DFT results

[MACE-MPA-0 (machine-learned potential)] Sn2CO6 (C222) (remark: doubtful: it relaxed to a cell whose proportions differ from the given one's by over 8%): V/N = 16.8 A^3/atom
[MACE-MPA-0+D3(BJ) (machine-learned potential)] MgGeN2 (R-3m), -1% (0001) biaxial strain: strain energy Es = 3.346 meV atom⁻¹, mean in-plane stress σ∥ (positive = tensile) = -5.731 GPa
[GGA-PBEsol] Cu3Sr2O4Cl2 (I4/mmm), lattice parameters set to Sr2Cu3O4Br2 values: mean distance to the closest neighbouring atom = 2.274 Å, avg. NN distance at the Cl site (6 neighbors) = 3.198 Å
[PET-OMat-S+D3(BJ) (machine-learned potential)] HfS3 (P21/m): arithmetic mean of the Voigt and Reuss shear moduli = 26.58 GPa, Hill-averaged Young's modulus = 66.22 GPa, Poisson's ratio (Voigt–Reuss–Hill average) = 0.246
[r2SCAN meta-GGA] CsSr2AsCl2 (P-6m2): V/N = 34.5 A^3/atom
[GGA-PBE] SnSSe, sheet, +1% in-plane biaxial strain: electron affinity = 5.12 eV
[PET-OMAD-S (machine-learned potential)] LiAgClBr (P3m1), +3% (10-10) biaxial strain: wavenumber of the lowest-lying optical phonon at the Brillouin zone centre (negative if imaginary) = 39.57 cm^-1
[PW91] ordered Hf0.5Ti0.5NbSi4 (Amm2): V/N = 15.4 A^3/atom
[PET-OMAD-S (machine-learned potential)] vacancy-ordered double perovskite SnCs2I6, uniaxial ε_[001] = +2%, ε⊥ = 0 (remark: without LO-TO splitting): maximum zone-center phonon frequency (no LO-TO splitting) = 159 cm^-1
[PET-OMAD-S+D3(BJ) (machine-learned potential)] ordered GaTe0.5Se0.5 (P3m1): arithmetic mean of the Voigt and Reuss shear moduli = 21.80 GPa, Hill-averaged Young's modulus = 54.34 GPa, C11 = 86.05 GPa, C12 = 26.69 GPa, C13 = 15.97 GPa, C33 = 48.32 GPa
[GGA-PBEsol] NdZn2Si2 (I4/mmm): density of states N(E) averaged over approximately EF ± 0.2 eV = 1.471 states/eV per atom, spin polarisation near the Fermi level = 69.38 %, highest spin moment of any atom = 3.114 μB
[DFT-LDA] Ni12PdFeMn2 (Pmmm): calculated Eg = 0.00 eV
[GGA-PBEsol] TiLi5NAs2 (P4/mmm): V/N = 13.4 A^3/atom
[HSEsol] AlAgSSe (R3m), +1.5% (0001) biaxial strain: calculated Eg = 0.25 eV
[GGA-PBE] hcp Co (P63/mmc), +2% (0001) biaxial strain: calculated Eg = 0.00 eV; vs observed: unstrained Co (P63/mmc): band gap 0 eV (a metal, no gap)
[PBE+D3(BJ)] tetradymite-type Sb2SeTe2, +1.6% (0001) biaxial strain (remark: without LO-TO splitting): maximum zone-center phonon frequency (no LO-TO splitting) = 173 cm^-1; vs observed: unstrained Sb2SeTe2 (rhombohedral tetradymite-type, R-3m): highest zone-centre phonon 168 cm⁻¹ (300 K, polarised micro-Raman)